Computed values

1. YScN2 (P3m1): DFT (PBEsol) lattice parameter a 3.300 Å, c 16.16 Å
2. Bi2 Se1 Te2 (R$\bar{3}$m), atomically thin sheet, 3-layer: rev-vdW-DF2 calculated band-gap energy 0.36 eV [lab value: bulk Bi2 Se1 Te2 (kawazulite, rhombohedral tetradymite-type, R-3m): band gap = 0.3 eV (single crystal, 295 K, infrared reflectance with Kramers-Kronig analysis)]
3. FeOCl-type ZrNBr: HSE06@PBE calculated E$_g$^dir 3.118 eV
4. C1 Ge2 Si3 (Cm): DFT (PBE) electronic density of states near the Fermi level (within about 0.4 eV) 0.140 states/eV per atom
5. BN, Sn substituting for B in a sheet, 1 in 16: DFT-LDA calculated largest energy gap near the Fermi level 3.694 eV, calculated electronic gap between occupied and empty levels 0.499 eV
6. WMoSi4 (Fddd), Pb substituting for Mo, 1 in 4: DFT (PBEsol) electronic density of states near the Fermi level (within about 0.4 eV) 0.335 states/eV per atom
7. Se1 Sn1 Te1, atomically thin sheet: DFT (PBEsol) (remark: doubtful) workfunction 5.31 eV
8. Co4 Nb1 Ti1 (F$\bar{4}$3m), point defect $\mathrm{Sn_{Nb}}$, on 1 of 4 sublattice sites: revPBE (remark: doubtful) total spin moment per cell 7.057 μ_B
9. B1 Ga1 S2 (P$\bar{6}$m2), (0001) biaxial strain ε$_∥$ = -1.2%, ordered-cell indexing: rev-vdW-DF2 lattice parameter a 3.247 Å, c 14.82 Å
10. C1 Mo3 N3 Ta1 (P3m1): DFT (PBE) V/N 10.4 Å³/atom
11. CrB-type CaSi(100), t$_{film}$ = 4.5 Å: r2SCAN meta-GGA electronic density of states near the Fermi level (within about 0.2 eV) 1.021 states/eV per atom
12. Mg1 O4 Sn3 (I4mm): vdW-DF-C09 V/N 17.3 Å³/atom
13. W2Ta (P-3m1): r2SCAN meta-GGA (remark: doubtful: it includes the strain energy of another functional's geometry) ΔH$_f$ -0.07 eV atom⁻¹
14. Hg1 I1 Na2 S1 (P4/mmm): WC (remark: doubtful: the cell and its end members may not have kept one structure) mixing energy relative to Na$_3$SI and Hg$_3$SI in the Pm$\bar{3}$m structure -61.89 meV per atom
15. ordered Si$_{0.5}$Ge$_{0.5}$(010) (Cm), 6.0 Å thick hydrogen-passivated film: DFT-LDA EA 3.13 eV
16. Sr4HfTiZr2O12 (P4/m): DFT (PBEsol) Γ-point frequency of the computational cell's topmost phonon branch 827.9 cm-1
17. Ba1 O3 Ti1 (Pm): DFT-LDA calculated largest energy gap near the Fermi level 1.760 eV, calculated electronic gap between occupied and empty levels 1.760 eV [lab value: Ba1 O3 Ti1 (perovskite): band gap = 3.2 eV (approximate, undoped)]
18. wurtzite ZnS(11$\bar{2}$0) (P6$_3$mc), t$_{film}$ = 7.6 Å: DFT (PBE) (remark: doubtful: it includes the strain energy of another functional's geometry) surface energy σ 0.46 J m-2
19. Se4 Sn1 Zr1 (P2/m): DFT-LDA (remark: without LO-TO splitting) highest Γ-point phonon frequency 248 cm-1
20. TaMoS3Se (P3m1), neutral Mo-on-Ta antisite, 24-atom cell, from the pure elements: PET-MAD-S 1.6 (machine-learned potential) (remark: doubtful: it includes the strain energy of another functional's geometry) formation enthalpy 0.54 eV
21. vacancy-ordered double perovskite Rb2PtCl6 (Fm-3m), neutral Cl vacancy, 36-atom cell, from the pure elements: DFT (PBEsol) formation enthalpy 1.77 eV
22. C1 Ge4 Pb1 Si3 Sn1(010) (Cm), t$_{film}$ = 5.8 Å: DFT (PBE) surface energy σ 0.57 J m-2
23. La4P3N (Pm-3m): PET-OMAD-S (machine-learned potential) Debye temperature Θ$_D$ from the average sound velocity 263.4 K
24. PbSnO2 (P4mm), neutral Sn-on-Pb antisite, 32-atom cell: rev-vdW-DF2 mean radial shift ⟨Δr⟩ of the defect's first neighbours (negative if inward) -0.048 Å, maximum host-atom displacement 0.052 Å
25. Sb2SeTe2 (R3m), sheet, 1 layer: r2SCAN+D3(BJ) (remark: doubtful: it includes the strain energy of another functional's geometry) ΔH$_f$ -0.10 eV atom⁻¹
26. B2 Ga3 In3 N8 (Cm): PET-MAD-S 1.6 (machine-learned potential) V/N 11.8 Å³/atom
27. Al3 As6 Ga2 In1(010) (Cm), t$_{film}$ = 6.1 Å: HSE06@PBE ionization potential 5.58 eV
28. Al1 As4 Ga4 P1(100) (Imm2), t$_{film}$ = 6.0 Å: DFT (PBEsol) ionization potential 5.16 eV
29. Bi3SbTe6 (Pm): DFT-LDA (remark: doubtful: the gap is so narrow that the bands may be crossed or inverted) calculated E$_g$^dir 0.095 eV
30. ordered Sc$_{0.6}$Al$_{0.4}$N (I4/mmm): DFT (PBE) (remark: doubtful: it includes the strain energy of another functional's geometry) ΔH$_f$ -1.52 eV atom⁻¹
31. D019 Mg$_3$Al: PET-MAD-S 1.6 (machine-learned potential) Γ-point frequency of the computational cell's topmost phonon branch 286.0 cm-1
32. Ge1 Hg2 O4 (Fddd), atomically thin sheet, 2-layer: HSE06@PBE calculated E$_g$^dir 4.145 eV